When W2Mo [Fmmm] (+3% uniaxial strain along [100]) is calculated with DFT (PBEsol), the N(E) within ~0.2 eV of E$_{F}$ is 0.539 states/eV per atom.

We ran revTPSS on MoAs$_{2}$ [C2/m, No. 12] (strained +5.4% in shear between [001] and [010]) and found that its N(E) within ~0.2 eV of E$_{F}$ is 0.333 states/eV per atom.

When Li2NbSe2 [P-4m2] is calculated with BLYP, the N(E) within ~0.2 eV of E$_{F}$ is 0.890 states/eV per atom.

When ZnZr$_{2}$ [I4/mmm, No. 139] is calculated with WC, the N(E) within ~0.2 eV of E$_{F}$ is 1.090 states/eV per atom and the mean Fermi speed is 3.285 10⁵ m/s.

We ran SCAN on NbZrS$_{3}$Te [P3m1, No. 156] (in the unit cell of ZrReS$_{3}$Te) and found that its N(E) within ~0.2 eV of E$_{F}$ is 0.773 states/eV per atom.

We ran DFT (r2SCAN) on VTa$_{2}$C$_{3}$ [P-3m1, No. 164] and found that its N(E) within ~0.2 eV of E$_{F}$ is 0.398 states/eV per atom.

We ran DFT (PBEsol) on VTaCN [Pmm2, No. 25] (pressurized to 4 GPa) and found that its N(E) within ~0.2 eV of E$_{F}$ is 0.715 states/eV per atom and its mean Fermi speed is 2.708 10⁵ m/s.

We ran DFT (PBEsol) on Hf$_{2}$N [P4$_{2}$/mnm, No. 136] (+3.6% (001) biaxial strain) and found that its N(E) within ~0.2 eV of E$_{F}$ is 0.437 states/eV per atom, its strain energy E$_{s}$ is 49.34 meV per atom and its average of the two in-plane principal stresses (tension taken as positive) is 13.59 GPa.

We ran DFT (PBEsol) on GaCuSi [P4/nmm, No. 129] (-4.5% (001) biaxial strain) and found that its N(E) within ~0.2 eV of E$_{F}$ is 0.300 states/eV per atom.

We ran LAK on SiSn [P3m1, No. 156] (+1% (11-20) biaxial strain) and found that its N(E) within ~0.2 eV of E$_{F}$ is 0.129 states/eV per atom.

When PbSi$_{3}$C$_{2}$Ge$_{2}$ [Cm, No. 8] is calculated with DFT (PBEsol), the N(E) within ~0.2 eV of E$_{F}$ is 0.248 states/eV per atom.

When beta-MnNi (strained +3% in shear between [001] and [110]) is calculated with rSCAN, the N(E) within ~0.2 eV of E$_{F}$ is 0.535 states/eV per atom, the spin polarisation of the electronic states near the Fermi level is -40.62 %, the largest atomic spin magnetic moment is 3.831 μ_B, the strain energy E$_{s}$ is 4.126 meV per atom and the shearing stress (τ) is 3.464 GPa.

We ran revPBE on MoCrCN [R3m, No. 160] and found that its N(E) within ~0.2 eV of E$_{F}$ is 0.390 states/eV per atom, its mean Fermi speed is 3.449 10⁵ m/s, its spin polarisation of the electronic states near the Fermi level is -14.20 % and its largest atomic spin magnetic moment is 1.473 μ_B.

We ran DFT (PBEsol) on Sn$_{2}$Au$_{3}$Pd$_{3}$ [P-6m2, No. 187] (in the unit cell of Ni$_{3}$Au$_{3}$Sn$_{2}$) and found that its N(E) within ~0.2 eV of E$_{F}$ is 0.366 states/eV per atom.

When rutile NbO2 [P42/mnm] (at 3 GPa) is calculated with DFT (PBEsol), the N(E) within ~0.2 eV of E$_{F}$ is 0.488 states/eV per atom.

We ran SCAN on VRe3 [Cmmm] and found that its N(E) within ~0.2 eV of E$_{F}$ is 0.801 states/eV per atom and its mean Fermi speed is 5.846 10⁵ m/s.

When Si$_{5}$Ge$_{2}$Sn$_{3}$ [Cm, No. 8] is calculated with DFT-LDA (remark: doubtful: the k-mesh, or the interpolation on it, may be too coarse), the N(E) within ~0.2 eV of E$_{F}$ is 0.056 states/eV per atom.

We ran DFT (r2SCAN) on MoW$_{2}$GeSi$_{5}$ [Cm, No. 8] (+1% (001) biaxial strain) and found that its N(E) within ~0.2 eV of E$_{F}$ is 0.078 states/eV per atom, its strain energy E$_{s}$ is 4.693 meV per atom and its average of the two in-plane principal stresses (tension taken as positive) is 5.401 GPa.

We ran DFT (PBEsol) on Ru$_{3}$Ta [Pm-3m, No. 221] (in the unit cell of TaCo$_{3}$) and found that its N(E) within ~0.2 eV of E$_{F}$ is 0.831 states/eV per atom and its mean Fermi speed is 6.274 10⁵ m/s.

When Al$_{5}$Rh [Amm2, No. 38] (uniaxial strain ∥ [010]: +1.5%) is calculated with PW91, the N(E) within ~0.2 eV of E$_{F}$ is 0.385 states/eV per atom.

As measured, NiAl (Pm-3m) has a melting point of 1955 K (differential thermal analysis). We ran DFT (r2SCAN) on B2 NiAl [Pm-3m] and found that its N(E) within ~0.2 eV of E$_{F}$ is 0.400 states/eV per atom, its mean Fermi speed is 7.555 10⁵ m/s and its melting temperature is 2067 K.

When rock-salt SnSb [Fm-3m, No. 225] (+0.8% (001) biaxial strain) is calculated with LDA (VWN), the N(E) within ~0.2 eV of E$_{F}$ is 0.465 states/eV per atom and the mean Fermi speed is 13.28 10⁵ m/s.

We ran DFT (PBE) on MoTiH [Cm, No. 8] (ε = -3% along [001], all other strain components zero) and found that its N(E) within ~0.2 eV of E$_{F}$ is 0.691 states/eV per atom and its mean Fermi speed is 3.726 10⁵ m/s.

When Pt3Ga2Sn2 [Cm] is calculated with r2SCAN+rVV10, the N(E) within ~0.2 eV of E$_{F}$ is 0.384 states/eV per atom.